Calculated properties

With HSE06, we obtain for BaPdS in Cmcm a calculated electronic band gap of 0.8 eV.

Calculations on Ca3MgTe4 in I4/mmm, no. 139 with r2SCAN yield a formation energy per atom of -1.7 eV per atom.

Calculations on the (310) facet of Al2C2Cr in C2, no. 5 with r2SCAN yield a surface energy of 1.7 J m⁻².

With G0W0 with spin-orbit coupling, we obtain for As4In2MgSi in I-42m, no. 121 a calculated electronic band gap of 1.5 eV.

Calculations on the F_i defect in Al2O7Si2 in P2_1/c, no. 14 with r2SCAN, against HSE06's band edges yield a donor ionization energy of 5.25 eV, a defect acceptor level above the valence band edge of 1.91 eV and a trap depth of the deepest defect level, relative to the nearest band edge of 1.91 eV.

Calculations on Ba3GaN3 in P6_3/m, no. 176 with r2SCAN yield a volume of 23 A^3/atom.

Calculations on the (131) facet of GaSiTa in Cmcm, no. 63 with RPBE yield a ΔE_H (RPBE) of -0.14 eV.

Calculations on K2O3Te in P-3, no. 147 with derived from HSE06, and from the study of self-trapping (r2SCAN+rVV10, with the carrier's self-interaction removed), with any spin-orbit correction yield a calculated separation of the self-trapped hole level from the CBM (any SOC correction included in the gap) of 3.03 eV.

With r2SCAN, we obtain for Al7CoO12 in R-3, no. 148 a net magnetic moment μ of 0.0 μB/atom.

With HSE06, we obtain for NaNb3O14Tl4 in R-3m, no. 166 a calculated lowest direct bandgap of 2.52 eV and a calculated Eg^SOC of 2.04 eV.

With r2SCAN, we obtain for the (120) facet of wurtz-stannite CdLi2S4Si a surface energy of 0.3 J m⁻².

Calculations on Y2Ru2O7 in Fd-3m with r2SCAN (remark: the magnetic order is undecided) yield a maximum local moment m_max of 1.18 μ_B and a saturation magnetisation μ_0M_s of 0.00 T. Experiment gives it an ordered moment of 1.36 μB (cubic pyrochlore, for Ru, neutron powder diffraction).

Calculations on BaPd in P6_3/mmc, no. 194 with r2SCAN yield a calculated electronic band gap of 0.0 eV.

Calculations on Ba16Hf15O48Te in R3m, no. 160 with HSE06 yield a calculated Eg^SOC of 3.36 eV.

Calculations on MoO6Te in P2_1/c, no. 14 with r2SCAN+U yield a formation energy per atom of -1.4 eV per atom.

Calculations on In3Mg4S16Sc5 in P1, no. 1 with r2SCAN+rVV10 yield a formation energy per atom of -1.7 eV per atom.

With r2SCAN, we obtain for MgCN2 in R-3m a mass density of 2.46 g cm⁻³, an energy relative to competing phases of -317 meV/atom and a cohesive energy per atom of 5.48 eV per atom.

Calculations on LiPaO3 in Cmcm with r2SCAN yield a modulus of elasticity in shear of 65 GPa and a modulus of elasticity in tension of 169 GPa.

With r2SCAN, we obtain for CNbSnTa in R-3m, no. 166 a net magnetic moment μ of 0.0 μB/atom.

With r2SCAN+U, we obtain for Mg11Ni24O36V in Cmmm, no. 65 a net magnetic moment μ of 0.0 μB/atom.

With the study of a defect (r2SCAN, against HSE06's band edges), we obtain for the Cu_i defect in Al3N4Sc in Pmn2_1, no. 31 a defect formation enthalpy at mid-gap EF under the growth conditions most favourable to the defect of 3.99 eV and a formation energy of interstitial Cu at mid-gap, referenced to elemental Cu of 3.99 eV.

Calculations on Ir16LiO48Sr7 in Cm, no. 8 with HSE06 yield a calculated electronic band gap of 0.7 eV.

Calculations on AlO32Ti15 in I-4m2, no. 119 with HSE06 yield a formation energy per atom of -3.1 eV per atom.

Calculations on Co2Pt3Ge3 in Pbam with r2SCAN yield a net magnetic moment μ of 0.0 μB/atom.